Computed values

reaction cyclo[CH2CH2CH2CH2CH2CH]* → cyclo[CH2CH2CH2CH2CHCH]* + H* on Si-terminated C49-TiSi2(021) (axes a < c < b); rev-vdW-DF2 (remark: this method missed its lab check); activation energy from the adsorbed reactant: 1.35 eV
alpha-quartz SiO2, v_O-v_O associate, charge 0, atom: Si with 3 O at 1.63 to 1.64 Å and 1 Si at 2.40 Å, 1.4 Å from the defect; HSE06 ΔSCF on r2SCAN geometries (remark: such values missed their lab check; the frozen core may make Si's shifts 10 to 20% too large); Si 2p core-level shift relative to the perfect crystal: -0.63 eV
bare TiN(100), MoF6 adsorbed on a full inhibitor layer of butylphosphonic acid (bound by BuPO3H2 → PC4H10O3* + ½ H2; 5.6 per nm²), 1.78 nm² cell; r2SCAN+rVV10 (remark: not checked against measurements; the adsorbed precursor is ionized, so this holds only at about one per cell); molecular adsorption energy (negative if bound): -1.21 eV
a-Si3N4 with 4.3 NH2/nm² and 4.3 NH/nm², reaction [C11H19O2]* + Hf(NMe2)4 → NMe2* + [C11H19O2]Hf(NMe2)3 (Hf(NMe2)4 = tetrakis(dimethylamido)hafnium) at a full inhibitor layer of 2,2,6,6-tetramethyl-3,5-heptanedione (enol) (bound by Hthd + NH2* → C11H19O2* + NH3; 1.7 per nm²), in-plane cell area 1.16 nm², pressure of the gas 10 Pa; transition-state theory on optB88-vdW//r2SCAN+rVV10 (remark: not checked against measurements; from a constrained structure, not a true saddle; its edge-sharing tetrahedra may be unusually reactive; one patch of a glass that a learned potential made; the final products' energy is unknown; the slab has a lower form; with estimated vibrations); log10 of the net rate per site in s⁻¹ at 150 °C, ignoring competing reactions: -81.2; log10 of the net rate per site in s⁻¹ at 250 °C, ignoring competing reactions: -67.0; log10 of the net rate per site in s⁻¹ at 350 °C, ignoring competing reactions: -57.3
Si-I, O_i-Pt_Si associate, charge +1, Cs symmetry, local vibrational mode: the 2nd highest of 2, mostly of atoms other than the defect's O; r2SCAN; harmonic frequency: 608 cm^-1; harmonic vibrational frequency (64-site supercell, single k-point): 607 cm^-1
zero-bias junction of FE ZrO2(001) (Pca2_1) with Hf-terminated HfN(111) on both sides, single-domain slab with 8 cation planes, rock-salt-structured HfN strained to match it, abrupt contacts, P = 0 for cubic fluorite; PBEsol with a finer k-mesh on r2SCAN+rVV10 geometries (remark: the same calculation in r2SCAN+rVV10 missed its lab check; a band edge is near the Fermi level in r2SCAN+rVV10, so carriers may spill into the film; includes any change in the interface's bonding); Φn(P away from electrode) − Φn(P toward electrode): 0.60 eV
Ta4N3 in I4/mmm, Ru_N defect, ordered alloy, lowest-energy inequivalent site; r2SCAN (remark: not checked against measurements); E_sol(Ru) vs. bulk Ru and N2: 7.81 eV
gaseous Ni(CO)3(thf), thf: tetrahydrofuran; PBE0-D3(BJ); Ni-L bond length (L bound through C): 1.779 Å; Ni-L bond length (L bound through O): 2.164 Å; partial charge on the central Ni from IAO population analysis: 0.61 e; Bader charge of the central Ni atom: 0.53 e
Al3Ni in Pnma, jump of one matrix aluminum atom into an adjacent vacant aluminum site, Al(8d) → equivalent site, jump distance 2.83 Å, fractional jump vector (0, -0.39, 0); RPBE + a wind-force scattering model (remark: the same calculation in r2SCAN missed its lab check; its sign is often wrong in transition metals); wind effective valence times resistivity, K, with the current parallel to the atomic jump (negative sign for a wind force along the electron flow): -35 μΩ-cm
hydroxylated m-ZrO2(-111), bridging OH coverage 4.5 nm⁻², H2 adsorbed on a full inhibitor layer of (dimethylamino)trimethylsilane (bound by SiMe3(NMe2) + H* → SiC3H9* + C2H7N; 3.0 per nm²), A = 1.33 nm² per cell; rev-vdW-DF2//r2SCAN+rVV10 (remark: r2SCAN+rVV10 missed its lab check on layers' densities and losses); molecular adsorption energy (negative if bound): -0.04 eV
parallel bilayer of PtS2 on H-MoTe2 sliding from AbA BcA to AbA CaB stacking, stacking notation starts at the bottom, capitals mark anions, common in-plane lattice imposed on the layers; LDA (remark: not checked against measurements); in-plane lattice parameter a: 3.491 Å; electrostatic potential step change (top − bottom, in vacuum): 275.7 mV; switchable 2D polarisation (half the magnitude of the change in vertical dipole per unit area): 1.220 pC/m; sliding barrier (out of AbA BcA stacking): 50.88 meV per unit cell; sliding barrier per area (out of AbA BcA stacking): 4.819 meV/Å²; interlayer sliding barrier starting from the AbA CaB configuration: 16.84 meV per unit cell
gas-phase dissociative electron attachment e⁻ + In(iPr-fmd)2 → In(iPr-fmd) + iPr-fmd⁻, iPr-fmd: N,N'-diisopropylformamidinato; r2SCAN-D4//ωB97X-D3(BJ) (remark: not checked against measurements); minimum energy thermochemically required for the reaction at 0 K: -0.34 eV
LiAg2Ge in Fm-3m; PBEsol; lattice constant a: 6.302 Å [expt.: a = 6.326 Å (diffraction)]
baddeleyite-type HfO2, N_O-F_O associate, charge +1, spin 1/2, on the O site with 3 Hf at a mean 2.08 Å and the O site with 3 Hf at a mean 2.08 Å, about C1 symmetry, nucleus: O with 3 Hf at 2.06 to 2.16 Å, 2.75 Å from the atom with the most spin; r2SCAN on HSE06 geometries (remark: this charge is never the stable one); ¹⁷O CQ: 0.77 MHz; spin density integrated over the atom's Voronoi cell: 0.025 electrons
aqueous oxidation of the Si-H bond of Si(AsH2)(SiH3)(OH)-H (a cluster model of silicon with arsenic) by H2O2, +3 explicit H2O, 1 M etchant, 1-step oxidation, alternative to the lowest route found; r2SCAN-D4/SMD//B3LYP-D4 (remark: this method missed its lab check); free energy of activation ΔG_act (25 °C, max. rise from reactants or any prior minimum): 83.2 kJ mol⁻¹
the third transition state in the aqueous cleavage of the Si-Si bond of SiH(GeH3)(SiH3)-SiH3 (a cluster model of SiGe) by F⁻, 3 further explicit waters, etchant at 1 mol/L, associative path; at this point: Si-O forms and H transfer; ωB97M-V/SMD//B3LYP-D4; q_IAO(central Si): 0.77 e; IAO partial charge of the leaving silicon atom: -0.07 e; Wiberg index of the developing Si···O bond: 0.28
single Cu adatom on the Hf(0001) surface; RPBE (remark: the same calculation in r2SCAN+rVV10 missed its lab check on barriers; the slab's magnetism may be an artefact); minimum activation energy for surface diffusion by hopping: 0.120 eV
PtO2⁺ formation from gas-phase PtO3 (e⁻ + PtO3 → PtO2⁺ + O + 2e⁻); B2GP-PLYP-D3(BJ)//ωB97X-D3(BJ) (remark: not checked against measurements); minimum energy thermochemically required for the reaction at 0 K: 15.10 eV
the gas-phase dissociative electron attachment e⁻ + SiMe3(iPr) → SiMe2(iPr)⁻ + CH3; r2SCAN-D4//ωB97X-D3(BJ) (remark: not checked against measurements); minimum energy thermochemically required for the reaction at 0 K: 2.79 eV
one iridium atom on an unsupported, defect-free monolayer of 1H-WS2, transition state for permeation through the layer; r2SCAN+rVV10; energy required to deform the sheet: 8.03 eV
amorphous In-Ga-Zn oxide (In:Ga:Zn = 1:3:2), In atom (neighbours O at 2.08, 2.13, 2.13, 2.14 and 2.16 Å; nearest metal Ga at 2.97 Å), defect-free, quenched sample 7; HSE06 ΔSCF on r2SCAN geometries (remark: not checked against measurements; a learned potential made the glass); In 3d chemical shift in binding energy, referenced to the average of all In sites in the defect-free film: 0.17 eV
bare Ru(0001), surface Ru atom (bonded to H and 9 Ru, and to Al of the adsorbate; level with the adsorbate-free surface's top heavy atom) beside reacted AlHMe2 (split into CH4Al (on Ru) and CH3 (on Ru)), coverage 0.99 per nm²; r2SCAN on r2SCAN+rVV10 geometries (remark: other products may be lower); Ru Bader charge (ground state): -0.21 e; Bader charge of Ru with the core hole (hole charge included): -0.47 e
H-covered In0.5Ga0.5P(001)-2×2, band of the wag of PH2 bonded to P (one mode per cell) at the reacting site after the step PH3(g) + H* → PH2* + H2(g) (at a surface P atom; with one H on each dimer), in-plane cell area of 1.3 nm²; r2SCAN+rVV10 (remark: not checked against measurements; the product may have lower forms); IR intensity per cell with the field normal to the surface: 1.1 km/mol
InGaZnO4 in the amorphous phase, O atom (neighbours Ga at 1.81 Å (which has 4 O), Zn at 1.97 Å (4 O), In at 2.08 Å (6 O)), pristine structure from quench run 6, 1 eV line broadening, absolute energy scale set by the measured peak of ZnO; r2SCAN with half a core hole (remark: not checked against measurements; a learned potential made the glass); absolute height of the 1st of 3 peaks in the oxygen K-edge absorption spectrum: 1.04 Mb; O K-edge XANES peak height (absolute cross section, 2nd of 3 peaks): 1.02 Mb; O K-edge absorption cross section at the 3rd of 3 peaks: 0.49 Mb
hydrolytic Si–O bond scission of Si(CH3)3-OSi(CH3)3 by H3O⁺ in aqueous acid, adduct-free direct pathway, 1 M etchant, 3 added explicit waters; PBE0-D3(BJ)/SMD//B3LYP-D4 (remark: this method missed its lab check; a structure keeps a stray imaginary mode; probably too high, as the hydronium must stay beside the bond); free energy of activation ΔG_act (25 °C, max. rise from reactants or any prior minimum): 91.6 kJ mol⁻¹; decadic logarithm of the Eyring–Polanyi rate per bond in s⁻¹ at 25 °C with etchant at 1 mol dm⁻³: -3.3
thermal ALD of Mo on Mo(110) from MoO2(acac)2, then HI, then H2, doses: 10 Pa for 2 s then 100 Pa for 10 s then 100 Pa for 10 s, with 5 s purges, acac: acetylacetonate; a mean-field microkinetic model on rev-vdW-DF2 (worse than guessing on published processes) (remark: this model missed its lab check; the model has no sink for the precursor's carbon, so any that stays limits growth; no growth of Mo, with solid C favoured; that may be false, as this functional puts deposition too far uphill); net areal density of Mo atoms added per cycle at 100 °C: 0.00 atoms/nm²
gaseous SnMe3Cl, name: chlorotrimethyltin; CCSD(T)//ωB97X-D3(BJ) (remark: not checked against measurements); vertical ionization energy: 10.05 eV; IE_ad: 9.22 eV; adiabatic electron affinity EA_ad: 0.12 eV; anion vertical detachment energy: 1.88 eV
halite-type AlN with gadolinium replacing 25% of the host cations, no applied stress, one SQS realization with cell contents Al36Gd12N48; r2SCAN (remark: not checked against measurements); a: 4.397 Å
gas-phase reaction W(NtBu)2(OEt)2 → W(NtBu)2(OEt) + OEt; a collision-limit estimate on PBE0-D3(BJ) (remark: not checked against measurements); upper limit of log10 k∞ (k∞ in s⁻¹) at 200 °C: -23.5; upper limit of log10 k∞ (k∞ in s⁻¹) at 300 °C: -15.6; upper limit of log10 k∞ (k∞ in s⁻¹) at 400 °C: -10.0
pristine Cu(111), reaction Ru(tmm)(CO)3 → Ru(tmm)(CO)2* + CO* (Ru(tmm)(CO)3 = tricarbonyl(trimethylenemethane)ruthenium) at a full inhibitor layer of 1-hexyne (bound by BuCCH → C6H9* + ½ H2; 6.1 per nm²), less one molecule per cell,, in-plane cell area 1.48 nm², pressure of the gas 10 Pa; transition-state theory on rev-vdW-DF2//r2SCAN+rVV10 (remark: not checked against measurements; from a constrained structure, not a true saddle; the inhibitors move aside, over an unknown barrier; the product can fall back, so it assumes a further step that takes 1 s; the top may be a constrained point on the way into the layer; with estimated vibrations); log10 of the net rate per site in s⁻¹ at 150 °C, ignoring competing reactions: -23.4; log10 of the net rate per site in s⁻¹ at 250 °C, ignoring competing reactions: -19.4; log10 of the net rate per site in s⁻¹ at 350 °C, ignoring competing reactions: -17.9
interstitial hydrogen at the (112)/[1-10] symmetric tilt boundary in θ-phase CuAl2, one segregated atom for every 0.83 nm² of boundary; r2SCAN (remark: not checked against measurements; the fracture surfaces are metastable); Δ(2γ_int) per solute atom in the Rice-Wang model, solute at its most stable site on either fracture surface (negative = embrittling): -0.71 eV; change in work of separation per unit area (solute at its most stable site on either fracture surface): -0.14 J m-2; E_seg^FS (interstitial in bulk CuAl2 → lowest-energy site on either fracture surface, negative = bound): -0.84 eV
WSi2 in I4/mmm, C11b-type, under equal biaxial tensile strains in (100), zero stress normal to the plane; r2SCAN; ΔV/V0 at 0.8% biaxial strain: 1.2 %; ΔV/V0 at 2% biaxial strain: 3.1 %; ΔV/V0 at 4% biaxial strain: 6.3 %; ΔV/V0 at 6% biaxial strain: 9.4 %; ΔV/V0 at 8% biaxial strain: 12.4 %